Formula & Symmetry & System & Theory & Result & experimental value \\
\hline
gallium bromide Ga$_4$Br$_7$ & R$\bar{3}$m, no. 166 & - & r2SCAN & calculated smallest direct gap 2.445 eV & - \\
SnSi$_5$Ge$_6$ & P3m1, no. 156 & - & PET-OMat-S (machine-learned potential) & shear modulus (Hill average) 45.55 GPa; Young's modulus (Hill average) 111.0 GPa; elastic constant C11 131.9 GPa; elastic constant C12 34.64 GPa; elastic constant C13 28.51 GPa; elastic constant C33 144.7 GPa & - \\
InGaSe2 & P-3m1 & - & PET-OMAD-S+D3(BJ) (machine-learned potential) & elastic constant C44 11.75 GPa; Poisson's ratio (Hill average) 0.282 & - \\
calcium bismuth tantalum oxide Ca$_2$BiTaO$_6$ & I4/m, no. 87 & - & r2SCAN & electron effective mass 0.67 electron masses & - \\
GaPO$_4$ & I$\bar{4}$, no. 82 & - & PBEsol & electron effective mass 0.56 electron masses & - \\
LaYAl2O6 & R32 & +1.6% biaxial strain in the (0001) plane, other dimensions held & PBEsol & mean distance to the nearest neighbour 2.007 Å; shortest distance from Y to its first shell of neighbours 2.293 Å; longest distance from Y to its first shell of neighbours 2.293 Å & - \\
Ni2Ge & Pnma & +6.75% shear strain between [010] and [001] & PBE & energy relative to the unstrained cell 5.802 meV/atom; shear stress 2.422 GPa & - \\
MgZnO2 & P3m1 & +3% biaxial strain in the (0001) plane & LDA & calculated smallest direct gap 1.720 eV & MgZnO2 (alloy, P63mc): band gap = 4.5 eV (film) \\
cuprite Cu$_2$O & - & - & WC & calculated band gap 0.54 eV & band gap = 2.16 eV \\
manganese zinc oxide MnZnO$_3$ & R32, no. 155 & +3% biaxial strain parallel to (0001), zero out-of-plane strain & PBEsol & largest spin moment on one atom 2.309 μB; mean in-plane stress, positive in tension 12.83 GPa & - \\
magnesium cadmium oxide MgCd$_3$O$_4$ & P3m1, no. 156 & - & r2SCANh & calculated smallest direct gap 1.260 eV & - \\
scandium aluminum oxide ScAlO$_3$ & I4/mcm, no. 140 & under 3 GPa & PBE+rVV10L & calculated smallest direct gap 2.741 eV & - \\
SrPbAsBr & Pmm2 & - & PBE+D3 & volume 43.0 Å³ per atom & - \\
Hf$_2$N$_2$S & P$\bar{3}$m1, no. 164 & - & PBEsol & volume 13.9 Å³ per atom & - \\
Cr2WMoN4 & Cm & -2.4% biaxial strain in the (100) plane & PET-OMat-S (machine-learned potential) & energy relative to the unstrained cell 18.15 meV/atom; mean in-plane stress, positive in tension -14.35 GPa & - \\
indium gallium aluminum phosphide InGaAlP$_3$ & P3m1, no. 156 & - & PBEsol & volume 22.1 Å³ per atom & - \\
titanium tin sulfide TiSnS$_4$ & Cm, no. 8 & -3% biaxial strain parallel to (100), zero out-of-plane strain & r2SCAN+D3(BJ) & energy relative to the unstrained cell 22.87 meV/atom; mean in-plane stress, positive in tension -5.862 GPa & - \\
gallium tantalum selenide GaTaSe$_4$ & Cmmm, no. 65 & - & r2SCAN+rVV10 & density of states within about 0.2 eV of the Fermi level 0.157 states/eV per atom & - \\
hexagonal MoP & - & +2% (10$\bar{1}$0) biaxial strain & PBE & calculated band gap 0.00 eV & unstrained MoP (P-6m2): band gap = 0 eV (a metal, no gap) \\
Al3PAs2 & I-4m2 & on the lattice of Ga3PAs2 & PBE & bulk modulus 71 GPa & - \\
magnesium copper oxide MgCu$_4$O$_5$ & I$\bar{4}$m2, no. 119 & - & PET-OMat-S (machine-learned potential) & elastic constant C44 38.38 GPa & - \\
Ge2NF & Aem2 & at 1.5 GPa & rev-vdW-DF2 & longest distance from Ge to its first shell of neighbours 2.054 Å; change in volume -2.577 % & - \\
AgYO2 & P63/mmc & -1.5% biaxial strain in the (11-20) plane & PBEsol & lattice constant a 3.461 Å; lattice constant c 12.06 Å; density 5.989 g/cm³; mean distance to the nearest neighbour 2.067 Å; shortest distance from Y to its first shell of neighbours 2.237 Å; longest distance from Y to its first shell of neighbours 2.256 Å & - \\
NiAs-type NbS & P63/mmc & +3% biaxial strain in the (0001) plane, other dimensions held & r2SCAN & density of states within about 0.2 eV of the Fermi level 0.685 states/eV per atom; mean Fermi velocity 5.216 10⁵ m/s; energy relative to the unstrained cell 30.57 meV/atom; mean in-plane stress, positive in tension 10.22 GPa & - \\
potassium lanthanum titanium oxide K$_2$La$_2$Ti$_3$O$_{10}$ & I4/mmm, no. 139 & - & PBE & calculated band gap 2.08 eV & band gap = 3.6 eV \\
platinum palladium iridium silicide PtPdIr$_2$Si$_4$ & Pm, no. 6 & - & PET-OMat-S (machine-learned potential) & formation energy -0.69 eV per atom & - \\
Gd$_6$Rh$_7$Ga$_8$Sn$_8$ intermetallic & Fm$\bar{3}$m, no. 225 & - & PBE+U & volume 20.0 Å³ per atom & - \\
gamma-CuTi-type TiAg & - & - & PBEsol & density of states within about 0.2 eV of the Fermi level 0.465 states/eV per atom; mean Fermi velocity 3.932 10⁵ m/s & - \\
Pb$_6$S$_3$SeTe$_2$ & C2/m, no. 12 & under uniaxial strain of -1.6% in the [100] direction & PBE & calculated band gap 0.49 eV & - \\
W$_2$Mo$_2$S$_7$Se & Pm, no. 6 & - & GFN1-xTB (tight binding) & lowest optical phonon at the zone centre (negative if imaginary) 22.75 cm⁻¹ & - \\
WPCl & - & sheet, +1% biaxial strain in its plane & HSE06@PBE & calculated band gap 1.49 eV & - \\
cubic AgIn$_5$S$_8$ & - & -1% (001) biaxial strain & PW91 & volume 24.0 Å³ per atom & - \\